Computed values

With r2SCAN meta-GGA, we obtain for Sn₃CaSe₄ (Pm3̄m) a Debye temperature from elastic constants of 256.0 K.
Calculations on Al₂BPAs₂ (P3m1) (at a pressure of 3 GPa) with SCAN+rVV10 yield a cell volume per atom of 18.4 Å³ per atom.
With PET-MAD-S 1.6 (machine-learned potential), we obtain for ZnNbSc₂ (P4/mmm) a lowest optical phonon frequency at Γ (imaginary shown as negative) of 121.5 1/cm.
Calculations on Si5GeSn4 (I-4m2) with PBEsol0+SOC yield a computed energy gap of 1.28 eV.
Calculations on SnTi₃ (Pm3̄m) (+0.8% equibiaxial strain in (001)) with BEEF-vdW yield a lowest optical phonon frequency at Γ (imaginary shown as negative) of 152.7 1/cm.
Calculations on C54 TiSi2 (Fddd) with MACE-MPA-0 (machine-learned potential) yield a cell volume per atom of 14.0 Å³ per atom. Experimentally, it has a volume of 14.14 Å³/atom (diffraction).
With r2SCAN meta-GGA, we obtain for Sn₃C₅ (P4̄3m) a v_L (polycrystal) of 6.736 km s⁻¹, an aggregate shear-wave velocity V_S of 3.895 km s⁻¹ and a Debye temperature from elastic constants of 547.7 K.
Calculations on HfSi₄C₃Ge₂ (Cm) with r2SCAN meta-GGA (remark: without LO-TO splitting) yield an ω_max(Γ) of 830 1/cm.
With r2SCAN+rVV10, we obtain for stannite-type silver zinc tin sulfide (+1.5% equibiaxial strain in (001)) an E_strained − E_unstrained of 1.789 meV/atom and an avg. in-plane stress (+ = tension) of 0.837 GPa.
With rVV10, we obtain for sodium tin bromide (NaSnBr₃) (Cmc2₁) (+1.5% equibiaxial strain in (010)) a computed lowest direct band-gap energy E_dir of 2.348 eV.
Calculations on columbite titania (-1.2% uniaxial deformation along [010]) with r2SCAN meta-GGA (remark: without LO-TO splitting) yield an ω_max(Γ) of 825 1/cm. In the lab, unstrained TiO2 (rutile, P42/mnm) shows a highest zone-centre phonon of 826 cm⁻¹ (Raman).
Calculations on Zr2PtPd (Amm2) with optB88-vdW yield a near-Fermi-level density of states (DOS, window half-width ≈ 0.2 eV) of 0.539 states/eV per atom and an average Fermi velocity of 3.606 10⁵ m/s.
Calculations on Ag₂Ti (P6/mmm) with HSE06 hybrid DFT yield a near-Fermi-level density of states (DOS, window half-width ≈ 0.2 eV) of 0.661 states/eV per atom and an average Fermi velocity of 4.796 10⁵ m/s.
Calculations on Tl₂Ca₂SrAs₄ (C2/m) (with the lattice vectors of SrCa₂In₂As₄) with WC yield a near-Fermi-level density of states (DOS, window half-width ≈ 0.2 eV) of 0.070 states/eV per atom.
Calculations on Ga3Al2P2Sb3 (R3m) (+1% biaxial strain in the (0001) plane) with HISS yield a cell volume per atom of 25.3 Å³ per atom.
With PET-MAD-S 1.6 (machine-learned potential), we obtain for TaZr2Si3C6 (P3m1) a Voigt–Reuss–Hill shear modulus of 45.99 GPa, an aggregate Young's modulus Y (VRH) of 127.1 GPa, an elastic constant C11 of 324.6 GPa, an elastic constant C12 of 94.93 GPa, an elastic constant C13 of 100.4 GPa and an elastic constant C33 of 378.8 GPa.
Calculations on Mg₃STe₂ (P3̄m1) with DFT (PBEsol) yield an electron effective mass of 0.25 m0.
Calculations on LaSr₂LiSe₄ (P2/m) with r2SCAN meta-GGA yield a mean distance between the lithium site and the 6 closest atoms of 3.020 Å.
With DFT (PBEsol), we obtain for SrAgBr6 (P-1) a cell volume per atom of 34.3 Å³ per atom.
Calculations on In₂Pb₂O₅ (P4/mmm) with HSE06 hybrid DFT yield a computed energy gap of 1.92 eV.
With r2SCAN meta-GGA, we obtain for WRu4Al3 (I4/mmm) (-1.5% uniaxial strain along [100]) a cell volume per atom of 13.6 Å³ per atom.
With DFT (PBEsol), we obtain for Lu2Sn (P63/mmc) a lowest optical phonon frequency at Γ (imaginary shown as negative) of 53.88 1/cm.
With DFT (PBEsol), we obtain for CdLiRbTe₂ (I4̄m2) a static ε_r of 11.7.
With AM05, we obtain for CuMoNbTi (F4̄3m) a near-Fermi-level density of states (DOS, window half-width ≈ 0.2 eV) of 0.996 states/eV per atom and an average Fermi velocity of 3.410 10⁵ m/s.
With r2SCAN0+SOC, we obtain for MgPb₃S₄ (Amm2) (remark: doubtful: the k-points may have missed a band edge, or a crossing of bands) a computed lowest direct band-gap energy E_dir of 2.158 eV.
Calculations on CuPdSr₂N (P4/mmm) with DFT (PBEsol) yield a basal-plane resistivity scaling figure of merit (ρ_0λ) of 59.39 10⁻¹⁶ Ω m², a bulk resistivity × MFP, c direction of 25.87 10⁻¹⁶ Ω m², a Poisson's ratio (Voigt–Reuss–Hill average) of 0.271, a v_L (polycrystal) of 4.474 km s⁻¹, an aggregate shear-wave velocity V_S of 2.506 km s⁻¹ and a Debye temperature from elastic constants of 305.4 K.
With TM, we obtain for MoSc₂O₆ (I4̄2m) a direction-averaged hole mass m_h (harmonic mean) of 1.938 m0.
With PBEsol+D3(BJ), we obtain for AlIn3Te4 (Pm-3m) a formation energy from the elements of -0.24 eV/atom.
Calculations on PdAgSrSi₂ (I4̄m2) with HSE06 hybrid DFT (remark: without LO-TO splitting) yield an ω_max(Γ) of 352 1/cm.
With LDA+SOC, we obtain for AlTaTiC (P6₃mc) a near-Fermi-level density of states (DOS, window half-width ≈ 0.2 eV) of 0.340 states/eV per atom.
With r2SCAN meta-GGA, we obtain for Ta₂ZrC (Cmmm) (-1% equibiaxial strain in (001)) a near-Fermi-level density of states (DOS, window half-width ≈ 0.2 eV) of 0.498 states/eV per atom, an average Fermi velocity of 4.078 10⁵ m/s, an E_strained − E_unstrained of 4.594 meV/atom and an avg. in-plane stress (+ = tension) of -4.603 GPa.
Calculations on monoclinic indium tantalate with r2SCAN meta-GGA yield a Voigt–Reuss–Hill shear modulus of 76.27 GPa, an aggregate Young's modulus Y (VRH) of 201.8 GPa, a Poisson's ratio (Voigt–Reuss–Hill average) of 0.323, a v_L (polycrystal) of 5.971 km s⁻¹ and an aggregate shear-wave velocity V_S of 3.052 km s⁻¹.